Within HSE06, orthorhombic Sr2CaMgCl8 [Cmmm] (under biaxial strain of -1% in the (100) plane) is found to have a theoretical band-gap energy of 6.20 eV. Within r²SCAN+SOC, hexagonal indium monoselenide [P6_3/mmc] (initial structure: wurtzite) is found to have a theoretical band-gap energy of 0.00 eV. Measurements on InSe (R3m) find a band gap of 1.35 eV (at an unstated temperature, from exciton peaks in transmission). tetragonal PbGe2SeTe2 [I4/mmm] was studied in r2SCAN, where its ρ equals 6.847 g/cm^3, its average nearest-neighbour interatomic distance equals 2.947 Å, its cell length a equals 4.277 Å, its c-axis length equals 18.21 Å and its average distance from the Pb site to its 6 nearest neighbors equals 3.079 Å. orthorhombic Ni3PtAg5 [Imm2] (moments aligned ferromagnetically) was studied in HSE06, where its density of electronic states g(E) within roughly 0.4 eV on either side of the Fermi level equals 0.239 states/eV per atom, its spin polarisation near the Fermi level equals -11.41 % and its largest atomic spin magnetic moment equals 0.973 Bohr magnetons.